Simulation summary

| crystal | space group | case | functional | remark | highest zone-center phonon frequency [cm-1] | experiment |
|---|---|---|---|---|---|---|
| CaZnO2 | P3121, #152 | - | HISS | without LO-TO splitting | 654 | - |
| HgP2 | P63/mmc, #194 | - | HSE06+D3(BJ) | without LO-TO splitting | 560 | - |
| Ag2CdGeSe2S2 | P1, #1 | - | MACE-MPA-0 (machine-learned potential) | without LO-TO splitting | 319 | - |
| Ag2ZnSnTe4 | I-4 | +2.25% biaxial strain in the (001) plane | PET-OMat-S (machine-learned potential) | without LO-TO splitting | 165 | - |
| SnHgS2 | R-3m, #166 | - | r2SCAN meta-GGA | without LO-TO splitting | 346 | - |
| CaCuGeSi2 | I4mm, #107 | - | PET-OMat-S (machine-learned potential) | without LO-TO splitting | 287 | - |
| Ga3PAs2 | I-4m2, #119 | - | PET-OMat-S+D3(BJ) (machine-learned potential) | without LO-TO splitting | 348 | - |
| VNiPt2 | P4/mmm | - | DFT (PBEsol) | without LO-TO splitting | 227 | - |
| CdTiWO6 | P312, #149 | - | B3LYP | without LO-TO splitting | 802 | - |
| Hg2ZnSeTe2 | Imm2, #44 | at p = 6 GPa | PET-OMat-S (machine-learned potential) | without LO-TO splitting | 210 | - |
| NaLi4NBr2 | R-3m, #166 | - | r2SCAN meta-GGA | without LO-TO splitting | 680 | - |
| alpha-Ti | P63/mmc, #194 | (10-10) in-plane biaxial strain of -2.4% | EAM (force field) | without LO-TO splitting | 340 | - |
| CsAgHgSe2 | I-4m2 | - | DFT (PBEsol) | without LO-TO splitting | 154 | - |
| N2H8AtCl | F-43m, #216 | at p = 6 GPa | r2SCAN meta-GGA | doubtful: two programs disagree under PBEsol; without LO-TO splitting | 3231 | - |
| rock-salt PbTe | Fm-3m | +3.6% uniaxial strain along [111], other dimensions held | DFT (PBEsol) | without LO-TO splitting | 33 | unstrained PbTe (Fm-3m): highest zone-centre phonon 31.69 cm⁻¹ (300 K, zone-centre TO phonon) |
| Pb2TiNbO6 | P4/mmm, #123 | - | HSE06 hybrid DFT | without LO-TO splitting | 610 | - |
| chalcopyrite CuAlSe2 | I-42d | +1% biaxial strain in the (100) plane | r2SCAN meta-GGA | without LO-TO splitting | 365 | - |
| KMg4P3 | R-3m, #166 | - | r2SCAN meta-GGA | without LO-TO splitting | 408 | - |
| K2AgIrCl6 | P-3m1 | +0.5% uniaxial strain along [1-100] | HSE06 hybrid DFT | without LO-TO splitting | 323 | - |
| SrLa2Ga3 | P4/mmm, #123 | - | HSE06 hybrid DFT | without LO-TO splitting | 135 | - |
| LiCaCoH6 | F-43m, #216 | - | r2SCAN meta-GGA | without LO-TO splitting | 1906 | - |
| YTeF | P63mc | - | PET-MAD-S 1.6 (machine-learned potential) | without LO-TO splitting | 294 | - |
| RbCdPO4 | I-4, #82 | - | MACE-MPA-0+D3(BJ) (machine-learned potential) | without LO-TO splitting | 970 | - |
| BAl2As2Sb | Pm, #6 | - | MACE-MPA-0 (machine-learned potential) | without LO-TO splitting | 427 | - |